Calculated properties

| Crystal | Space group | Case | Functional | Remark | Result | expt. |
|---|---|---|---|---|---|---|
| MnCu2 | P21/m, #11 | - | SevenNet-l3i5 (machine-learned potential) | doubtful: it relaxed to a cell whose proportions differ from the given one's by over 8% | VRH shear modulus G 34.12 GPa; E_Hill 91.54 GPa; highest Γ-point phonon frequency of the simulation cell 251.2 cm^-1; Poisson's ratio (Voigt–Reuss–Hill average) 0.341; aggregate compressional wave velocity VP 4.218 km s⁻¹; polycrystalline transverse sound velocity 2.070 km s⁻¹ | - |
| dinickel germanide (Ni2Ge) | P-62m, #189 | - | PET-OMat-S (machine-learned potential) | - | cell volume per atom 12.0 A^3/atom | - |
| Sc2SnGeO5 | P3m1 | - | rev-vdW-DF2 | doubtful: the gap is so narrow that the bands may be inverted | CBM effective mass 0.21 m0 | - |
| sodium zinc fluoride (NaZnF3) | R3c, #161 | - | DFT (LDA) | - | cell volume per atom 11.3 A^3/atom | NaZnF3 (Pnma): volume 11.72 Å³/atom (293 K, diffraction) |
| Cr2Co3Ir3 | Fmmm, #69 | - | hybrid DFT (HSE06) | doubtful: the cell isn't fully relaxed | formation energy per atom 0.04 eV atom⁻¹ | - |
| Pt4CuZn3 | I4/mmm, #139 | -3% (110) biaxial strain | DFT-PBEsol | - | calculated electronic band gap 0.00 eV | - |
| MoSn2S4Se2 | C2/m | -1% biaxial strain in the (001) plane | r2SCAN+rVV10 | - | magnetization M 0.22 μ_B/atom | - |
| CdIn2SiO6 | R3, #146 | ordered, space group R3, 65% unlike pairs | hybrid DFT (HSE06) | - | cell volume per atom 11.0 A^3/atom | - |
| Sc2Cr4Ge5 | Ibam | - | DFT-PBE | - | formation energy per atom -0.34 eV atom⁻¹ | - |
| C14H10N4O4 | P-1, #2 | - | rVV10 | - | calculated lowest direct bandgap 2.499 eV | - |
| pyrite-type platinum dioxide | - | - | mBEEF | - | formation energy per atom -0.55 eV atom⁻¹ | PtO2 (phase not stated): formation enthalpy -134 kJ/mol (298 K) |
| CsMnI3 | Pm-3m | - | DFT (r2SCAN) | - | largest local magnetic moment (spin contribution) 4.435 μB | CsMnI3 (P63/mmc): ordered moment 3.7 μB (powder, for Mn, neutron diffraction) |
| Ti2FePtCo2Al2 | P-4m2 | - | SevenNet-l3i5 (machine-learned potential) | - | cell volume per atom 13.1 A^3/atom | - |
| LuGaB2O6 | R-3, #148 | - | HSE06+BSE | doubtful | EB of the lowest-lying direct exciton 1.592 eV; optical gap (lowest bright exciton) 5.708 eV; refractive index at 589 nm including excitonic effects 1.917 | - |
| CuIn4MnSe8 | R3m | - | DFT (r2SCAN) | - | a-axis lattice constant 7.903 Å; cell parameter along the c axis 19.20 Å; density ρ 5.804 g/cm3; mean nearest-neighbour distance 2.577 Å | - |
| KFeSe2 | C2/c, #15 | - | AM05 | - | magnetization M 0.00 μ_B/atom | - |
| NbRh2Zn | I4/mmm, #139 | - | DFT-PBEsol | - | min. optical phonon freq. at Γ (imag. as negative) 154.3 cm^-1; power reflection coefficient at 589 nm 56.59 %; refractive index n (λ = 589 nm) 4.826; extinction coefficient at 589 nm 3.245; refractive index n (λ = 193 nm) 1.019; extinction coefficient at 193 nm 2.410 | - |
| Ir8Ni | I4/mmm, #139 | uniaxial strain ε = +0.75% along [100] | PET-OMat-S (machine-learned potential) | - | E_strain 1.148 meV per atom; tension-positive uniaxial stress 3.398 GPa | - |
| MgLaIrGe2 | I-4m2, #119 | - | rMGGAC | - | mean density of states in a window of roughly ±0.2 eV centred on EF 0.399 states/eV per atom | - |
| Co6PtPd | Cm, #8 | - | EAM (force field) | - | VRH shear modulus G 57.38 GPa; E_Hill 156.4 GPa; Poisson's ratio (Voigt–Reuss–Hill average) 0.362; aggregate compressional wave velocity VP 4.855 km s⁻¹; polycrystalline transverse sound velocity 2.256 km s⁻¹; Debye temperature from elastic constants 329.8 K | - |
| Ti3VCo4 | P4/mmm, #123 | - | optPBE-vdW | - | formation energy per atom -0.33 eV atom⁻¹ | - |
| MnPt5Ga4 | P4/mmm, #123 | - | DFT-PBEsol | - | magnetization M 0.41 μ_B/atom | - |
| Cd3PbSe4 | Pm-3m, #221 | - | MS1 | - | mean density of states in a window of roughly ±0.2 eV centred on EF 0.136 states/eV per atom | - |
| SrBi2TiO6 | R3 | - | DD-r2SCANH | doubtful: the result may have an error that comes from the set-up or the analysis | median photon energy of the optical transitions 7.435 eV | - |